As measured, AlBO3 (R-3c) has a volume of 7.91 Å³/atom (diffraction). At the r²SCAN level, aluminum orthoborate (P21/c, No. 14) shows a cell volume per atom of 8 Å³ per atom.
According to r²SCAN, Cs6Zn2O5 (Cm, No. 8) has a cell volume per atom of 26 Å³ per atom.
According to r²SCAN, LuCo2SiC (Cmcm, No. 63) has a cell volume per atom of 12 Å³ per atom.
At the r2SCAN+rVV10 level, K3NbS4 (Pnma, No. 62) shows a cell volume per atom of 29 Å³ per atom.
At the r2SCAN+rVV10 level, ReIrCd2B2 (P-3m1, No. 164) shows a cell volume per atom of 14 Å³ per atom.
At the r2SCAN+rVV10 level, zinc phosphorus trisulfide (C2/m, No. 12) shows a cell volume per atom of 20 Å³ per atom.
At the r²SCAN level, TmGaO3 (P-3c1) shows a cell volume per atom of 12 Å³ per atom.
Measurements on ScPd3 (Pm-3m) find a volume of 15.50 Å³/atom (diffraction). According to r²SCAN, L12 ScPd3 has a cell volume per atom of 16 Å³ per atom.
At the r²SCAN level, SmScMg2 (Fm-3m, No. 225) shows a cell volume per atom of 26 Å³ per atom.
According to r²SCAN, HfGaSb (P4/nmm, No. 129) has a cell volume per atom of 21 Å³ per atom.
According to r2SCAN+rVV10, Th2Ge2Te (I4/mmm) has a cell volume per atom of 29 Å³ per atom.
According to r2SCAN+rVV10, ZnBeS2 (I-42d, No. 122) has a cell volume per atom of 17 Å³ per atom.
According to r2SCAN+rVV10, ThGeI6 (P-31c, No. 163) has a cell volume per atom of 42 Å³ per atom.
At the r²SCAN level, Hf2Nb3C4 (C2/m) shows a cell volume per atom of 13 Å³ per atom.
According to r²SCAN, Ac2CuSi2 (Cmcm, No. 63) has a cell volume per atom of 25 Å³ per atom.
According to r²SCAN, Ba5NiCuAg3 (Cmc21, No. 36) has a cell volume per atom of 34 Å³ per atom.
Measurements on NbBO4 (I41/amd) find a volume of 8.81 Å³/atom (diffraction). At the r2SCAN+D4 level, zircon-type NbBO4 shows a cell volume per atom of 9 Å³ per atom.
According to r²SCAN, CuGa (C2/m, No. 12) has a cell volume per atom of 14 Å³ per atom.
According to r²SCAN, LaMo2As2 (Immm, No. 71) has a cell volume per atom of 20 Å³ per atom.
According to r²SCAN, BeWN2 (P63/mmc, No. 194) has a cell volume per atom of 8 Å³ per atom.
According to GGA-PBE, La3ThN4 (P4/mmm, No. 123) has a cell volume per atom of 18 Å³ per atom.
In the lab, Hg3(BO3)2 (R-3c) shows a volume of 13.55 Å³/atom (293 K, diffraction). At the r²SCAN level, mercury(II) orthoborate (R-3c, No. 167) shows a cell volume per atom of 14 Å³ per atom.
At the r²SCAN level, V2Cu8Sb2H (P4/mmm, No. 123) shows a cell volume per atom of 13 Å³ per atom.
Experiment gives LuIrSi (Pnma) a volume of 16.97 Å³/atom (diffraction). According to r²SCAN, LuIrSi (Pnma, No. 62) has a cell volume per atom of 17 Å³ per atom.
According to r²SCAN, YPt (Pm-3m, No. 221) has a cell volume per atom of 21 Å³ per atom.
At the r²SCAN level, ThCuP2 (P4/nmm, No. 129) shows a cell volume per atom of 18 Å³ per atom.
At the r2SCAN+rVV10 level, HfNI (R-3m) shows a cell volume per atom of 21 Å³ per atom.
At the r²SCAN level, HfTiN2 (R-3m) shows a cell volume per atom of 11 Å³ per atom.
Experiment gives ZnO (P63mc) a volume of 11.90 Å³/atom (298 K, diffraction). At the r2SCAN+rVV10 level, zinc-blende ZnO shows a cell volume per atom of 12 Å³ per atom.
When Mo2SbS2 (P21/m) is measured, the volume is 18.68 Å³/atom (diffraction). At the GGA-PBEsol level, Mo2SbS2 (P21/m) shows a cell volume per atom of 18 Å³ per atom.
According to r2SCAN+rVV10, TlAlSi3P4 (Cm, No. 8) has a cell volume per atom of 21 Å³ per atom.
At the r²SCAN level, TiTa3Cu2 (P4mm, No. 99) shows a cell volume per atom of 16 Å³ per atom.